First-principles data

We ran GFN1-xTB (tight binding) on orthorhombic Al4PAs3 (#25) (+1% biaxial strain in the (001) plane) and found that its average volume per atom is 21.7 Å³/atom. When orthorhombic ZnHgCdTe3 (#44) (+3% biaxial strain in the (001) plane) is calculated with Stillinger-Weber (force field), the average volume per atom is 32.7 Å³/atom. When diamond-cubic germanium is calculated with DFT (PBE), the average volume per atom is 23.9 Å³/atom. Measurements on it find a volume of 22.63 Å³/atom (diffraction). When cubic perovskite BiAlO3 (#221) is calculated with PBEsol+D3, the average volume per atom is 10.6 Å³/atom.